Simulation summary

Calculations on a (010)-oriented Mg4Se3Te surface in Cm (8.6 Å film) with PBEsol yield a theoretical lowest direct band-gap energy E_dir of 2.596 eV.
With HSE06, we obtain for Bi4Se3Te3 in P2/m a theoretical lowest direct band-gap energy E_dir of 0.542 eV.
With PBE0@PBE, we obtain for the (11-20) surface of Al2PAs in R3m (5.9 Å film) a theoretical lowest direct band-gap energy E_dir of 1.604 eV.
Calculations on a (110)-oriented rock-salt LiI surface (4.2 Å film) with LDA yield a theoretical lowest direct band-gap energy E_dir of 3.679 eV. Measurements on bulk LiI (Fm-3m) find a band gap of 5.9 eV.
Calculations on HfTiO4 in Pc with HSEsol yield a theoretical lowest direct band-gap energy E_dir of 4.669 eV.
Calculations on the (100) surface of PbGeSSe in Pmn21 (8.1 Å film) with LDA yield a theoretical lowest direct band-gap energy E_dir of 0.768 eV.
Calculations on a (010)-oriented BaSrZn2O2S2 surface in Amm2 (5.8 Å film) with PBEsol yield a theoretical lowest direct band-gap energy E_dir of 1.990 eV.
With LDA, we obtain for SnS in Pnma a theoretical lowest direct band-gap energy E_dir of 0.779 eV. Experiment gives it a smallest direct gap of 1.3 eV (orthorhombic, approximate).
Calculations on a sheet of Mo2SeS3 in Cm (1 layer) with PBE0@PBE yield a theoretical lowest direct band-gap energy E_dir of 2.949 eV.
Calculations on a 2D sheet of PbBr2 in P6_3mc (1 layer) with HSE06@PBE yield a theoretical lowest direct band-gap energy E_dir of 4.029 eV. Measurements on bulk PbBr2 (Pnma) find an optical gap of 3.97 eV (8 K, polarized reflectance).
Calculations on Nb2O5 in Pmmn with HSE06@PBE yield a theoretical lowest direct band-gap energy E_dir of 4.791 eV. When Nb2O5 (orthorhombic T-phase, Pbam) is measured, the band gap is 3.42 eV (powder, UV-vis spectroscopy).
Calculations on a 2D sheet of In2SeS in P-3m1 (4 layers) with PBE+D3(BJ) yield a theoretical lowest direct band-gap energy E_dir of 0.889 eV.